## ordered Ge0.5Si0.5C (P3m1), carriers: holes
a thermal average over PBEsol's bands (fitted to HSE06's, with spin-orbit coupling) results
hole conductivity effective mass (HSE06 bands): 0.927 m_0

## PbSb2O6-type calcium metaantimonate, carriers: electrons
PBEsol, with the gap widened to HSE06's results
electronic part of the relative permittivity after widening the bandgap to that of HSE06: 3.1
static dielectric constant ε_0 with a scissor correction to the HSE06 gap: 8.9

## W3B4 (Immm), spin-orbit: if heavy
Eliashberg theory (on r²SCAN's linear response, with PBEsol's spin-orbit correction) results
isotropic Eliashberg T_c: 11.4 K
superconducting transition temperature from anisotropic Eliashberg theory in r2SCAN, including any correction for spin-orbit coupling: 11.9 K
EPC constant λ: 1.01
logarithmic average phonon frequency ω_log in r2SCAN, including any spin-orbit correction: 17.3 meV
γ (r2SCAN, with SOC correction if any): 11.37 mJ/(mol K²)
defect-free London length λ_L: 43 nm

## SnZnNa2O4 (Pc)
r²SCAN+rVV10 results
crystal density: 4.27 g/cm³
energy of cohesion: 4.11 eV/atom

## PbBiFeTiO6 (R3), start: r²SCAN
spin-polarised G₀W₀@r²SCAN results
lowest empty d level relative to the conduction band minimum (G0W0 on top of r²SCAN): 0.00 eV

## ZrMo2O8 (zirconium(IV) molybdate) (P-31c)
HSE06 results
theoretical minimum vertical gap between the valence and conduction bands: 4.58 eV

## GaSbTe(100) surface (Pnma)
r²SCAN+rVV10 results
surface energy: 0.52 J m⁻²

## YTiRuO6 (P2/c)
HSE06 results
average volume per atom: 12.1 Å³/atom

## AgO2 (P42/mnm)
r²SCAN results
shear elastic modulus: 53 GPa
Young's modulus of elasticity: 143 GPa

## GaBa2LiP2Se(105) surface (I-4m2)
r²SCAN results
remark: may be polar
surface energy: 0.56 J m⁻²

## GaWN3 (Cc)
r²SCAN results
average volume per atom: 16.6 Å³/atom

## PbCs2Ge (P-42c), temperature: 300
Boltzmann equation in PET-MAD, on a structure that the potential relaxed and DFT didn't results
off-diagonal share of the lattice thermal conductivity at room temperature in an MLIP-based BTE calculation: 47.48 %
relative contribution of four-phonon processes to the scattering of heat-carrying modes at room temperature, from the Boltzmann transport equation with a machine-learned potential: 11.7 %
Λ at κ_cum/κ_L = 0.5 (MLP-based phonon BTE, 300 K): 21.6 nm
a-axis lattice thermal conductivity at room temperature (BTE, machine-learned potential): 0.18 W m-1 K-1
phononic thermal conductivity κ_ph parallel to the crystallographic b axis at room temperature from the BTE with a machine learning potential (MLP): 0.18 W m-1 K-1
κ_L along c at room temperature (MLIP-BTE): 0.15 W m-1 K-1

## tetragonal IrTi
r²SCAN results
average volume per atom: 14.9 Å³/atom
lab value: volume = 14.74 Å³/atom (diffraction)

## CF7NO (P1)
r²SCAN+rVV10 results
ΔH_f: -1.32 eV/atom

## SiP (silicon monophosphide) (P63/mmc)
HSE06 with spin-orbit coupling where it matters, at 300 K results
m*_DOS,e (HSE06): 1.12 m_0

## Ba2Si3Te2O12(120) surface (Fdd2)
r²SCAN results
remark: perhaps lowered by a distortion
surface energy: 0.90 J m⁻²